Task: estimate the r2SCAN+D3(BJ) result for Y₃ScO₆ in R3̄ (remark: without LO-TO splitting).
Answer: top optical phonon 643 cm⁻¹

Task: estimate the DFT (PBEsol) result for hexagonal diamond Si (biaxially strained by +1.5% in the (101̄0) plane).
Answer: volume 20.5 Å³ per atom
Experimentally, unstrained Si (Fd-3m) has a volume of 20.02 Å³/atom (298 K, diffraction).

Q: What does DFT (PBEsol) give for SrMg₂P₂O₈ in R3̄?
A: The static permittivity is 13.1.

Task: estimate the DFT (PBEsol) result for ordered Hf₀.₅Ti₀.₅Ge₀.₅Si₁.₅ in C2.
Answer: volume 15.2 Å³ per atom